{"compound": "K2TeBr4I2", "space_group": "No. 12", "system": "biaxial ε_∥ = -2%, (010) plane", "method": "DFT-r2SCAN", "V/N [A^3/atom]": 37.1}
{"compound": "intermetallic CoCu3Al6", "space_group": "No. 156", "system": "-0.5% strain applied along the [1-100] axis", "method": "DFT-PBEsol", "V/N [A^3/atom]": 14.1}
{"compound": "Cd7HgS7Se", "space_group": "R3m", "method": "DFT-PBEsol", "V/N [A^3/atom]": 25.3}
{"compound": "CaMgHg2Zn3S7", "space_group": "Cm", "system": "at 1.5 GPa", "method": "PET-MAD-S 1.6 (machine-learned potential)", "V/N [A^3/atom]": 22.6}
{"compound": "manganese molybdenum oxide (MnMoO4)", "space_group": "No. 15", "method": "rVV10", "remark": "not the ground state", "V/N [A^3/atom]": 12.1, "measured": "MnMoO4 (C2/m): volume = 14.23 Å³/atom (diffraction)"}
{"compound": "ordered AlSb0.5P0.5", "space_group": "No. 122", "system": "0.5 GPa", "method": "PET-OMat-S+D3(BJ) (machine-learned potential)", "V/N [A^3/atom]": 25.3}
{"compound": "Cd6Cu", "space_group": "R-3", "method": "r2SCAN+SOC", "V/N [A^3/atom]": 20.6}
{"compound": "potassium molybdenum osmium oxide (KMoOsO6)", "space_group": "No. 149", "method": "DFT-r2SCAN", "V/N [A^3/atom]": 15.4}